BiTaO4 (P-1): calculated and measured properties

Band gap: calculated: r2SCAN+D3(BJ)-ATM 3.38 eV; r2SCAN+rVV10 3.29 eV; an optimally tuned hybrid with spin-orbit coupling 4.10 eV; GW (G0W0 from r2SCAN) 4.50 eV; DD-r2SCANH with spin-orbit coupling 4.30 eV; DD-RSH-CAM with spin-orbit coupling 4.47 eV; G0W0 from r2SCAN 4.39 eV; WC 2.76 eV; GGA-PBEsol 2.85 eV; LDA 2.86 eV; DD-PBE0 4.31 eV; G0W0 with spin-orbit coupling 4.12 eV; HSE06 4.20 eV; r²SCAN 3.39 eV | experiment: 2.77 eV (powder, UV-visible diffuse reflectance); 3.06 eV (powder, UV-vis diffuse reflectance)